Simulation summary

triclinic KSnS3 (P-1)
functional: r2SCAN
cell volume per atom: 28.0 Å^3/atom

tetragonal Zn4SSeTe2 (I-42m)
functional: Stillinger-Weber (force field)
cell volume per atom: 24.9 Å^3/atom

rhombohedral Al4C3 (R-3m)
functional: r2SCAN
remark: without LO-TO splitting
maximum zone-center phonon frequency (no LO-TO splitting): 883 cm^-1
lab value: highest zone-centre phonon = 864.4 cm⁻¹ (powder, Raman)

BaRhPO6 (P312)
functional: mBJ
magnetization M: 0.22 μB/atom

cubic TiIrCuAl (F-43m)
functional: MS-B86bl
electronic density of states near the Fermi level (within about 0.2 eV): 0.758 states/eV per atom
average Fermi velocity: 3.076 10⁵ m/s

monoclinic MgGa2S2Te2 (C2)
functional: PBEsol
lowest zone-center optical phonon frequency (negative if imaginary): 60.83 cm^-1
average electronic part of the relative permittivity: 7.493
static refractive index n(0) averaged over directions: 2.737

monoclinic La3YLu2Se3S3 (Cm)
functional: r2SCAN+SOC
formation enthalpy: -2.21 eV per atom

rhombohedral K3Ag3Sb2 (R-3m)
functional: LDA
cell volume per atom: 28.2 Å^3/atom

V4GaGe (P4/mmm), +2% biaxial strain in the (001) plane
functional: HSE06
electronic density of states near the Fermi level (within about 0.2 eV): 0.423 states/eV per atom
strain energy Es: 11.12 meV/atom
mean in-plane stress σ∥ (positive = tensile): 6.453 GPa

tetragonal MgCdSi2As4 (I-4)
functional: PET-MAD-S 1.6 (machine-learned potential)
remark: without LO-TO splitting
maximum zone-center phonon frequency (no LO-TO splitting): 384 cm^-1

orthorhombic NiAgCu3 (Imm2)
functional: PBEsol
electronic density of states near the Fermi level (within about 0.2 eV): 0.459 states/eV per atom
G_VRH: 48.17 GPa
aggregate Young's modulus Y (VRH): 131.5 GPa
Poisson's ratio (Voigt–Reuss–Hill average): 0.365
longitudinal sound speed in the polycrystalline material: 4.833 km/s
aggregate shear-wave velocity VS: 2.227 km/s

orthorhombic Ta3W4Nb (Pmm2)
functional: PBEsol
formation enthalpy: 0.08 eV per atom

NiAs-type magnesium telluride
functional: AM05
lowest zone-center optical phonon frequency (negative if imaginary): 93.57 cm^-1
average electronic part of the relative permittivity: 9.030
static refractive index n(0) averaged over directions: 3.005
ne − no: 0.026

SnGeSi (C2/m)
functional: SOGGA
electronic density of states near the Fermi level (within about 0.2 eV): 0.036 states/eV per atom

InGaAlSb3 (Pmm2)
functional: PET-OMat-S (machine-learned potential)
formation enthalpy: -0.12 eV per atom

tetragonal TiPtNiZn (I-4m2), -2.25% [100] uniaxial strain, lateral dimensions fixed
functional: MGGAC
remark: doubtful: the average over energy may be far from the value at the Fermi level itself, and can even change the other way
electronic density of states near the Fermi level (within about 0.2 eV): 0.486 states/eV per atom

rhombohedral KLiTlSb (R3m)
functional: PBEsol
cell volume per atom: 31.4 Å^3/atom

epsilon-FeSi (P213)
functional: PBEsol
G_VRH: 149.3 GPa
aggregate Young's modulus Y (VRH): 371.2 GPa
energy relative to the CsCl-type phase: -3.29 meV/atom
Poisson's ratio (Voigt–Reuss–Hill average): 0.243
longitudinal sound speed in the polycrystalline material: 8.212 km/s
aggregate shear-wave velocity VS: 4.787 km/s
lab value: shear modulus = 116.5 GPa (ultrasonic interferometry with synchrotron X-rays), Young's modulus = 310 GPa

monoclinic Ta2Li (P21/m), 20 GPa
functional: CHGNet 0.3.0 (machine-learned potential)
remark: without LO-TO splitting
maximum zone-center phonon frequency (no LO-TO splitting): 427 cm^-1

triclinic LuAlBr2Cl4 (P1)
functional: r2SCAN+D3(BJ)
formation enthalpy: -2.09 eV per atom

hexagonal NiAl2 (P-62m)
functional: AM05
electronic density of states near the Fermi level (within about 0.2 eV): 0.365 states/eV per atom

trigonal SrOs2O6 (P-31m)
functional: OFR2
cell volume per atom: 13.9 Å^3/atom

tetragonal Na2AgCl3 (I4/mmm)
functional: DSH
theoretical electronic band gap: 5.51 eV

ZrS3 (P21/m), -1% uniaxial strain along [100]
functional: LDA
cell volume per atom: 19.5 Å^3/atom

orthorhombic TaRuNiCu (Pmmm), (001) plane strained biaxially by -1.6%
functional: MS0
cell volume per atom: 12.8 Å^3/atom

trigonal HfTi2C3 (P-3m1), 15 GPa
functional: WC
electronic density of states near the Fermi level (within about 0.4 eV): 0.127 states/eV per atom

TiIr2Ga (I4/mmm)
functional: HSE06
remark: without LO-TO splitting
maximum zone-center phonon frequency (no LO-TO splitting): 277 cm^-1

rhombohedral SnZnSe2 (R3m)
functional: rVV10
remark: doubtful
conduction-band effective mass: 0.23 m₀

orthorhombic ScGaAl2N4 (Pmm2)
functional: LAK
remark: doubtful
mh* (harmonic average over directions): 2.242 m₀

orthorhombic SnPtS4 (Imma)
functional: HSE06
theoretical electronic band gap: 1.64 eV

orthorhombic Cs2Te (cesium telluride) (Pnma)
functional: PET-OMat-S+D3(BJ) (machine-learned potential)
formation enthalpy: -1.04 eV per atom
lab value: formation enthalpy = -361.42 kJ/mol (solution calorimetry)

cubic InB3N4 (P-43m)
functional: r2SCAN
remark: without LO-TO splitting
maximum zone-center phonon frequency (no LO-TO splitting): 1016 cm^-1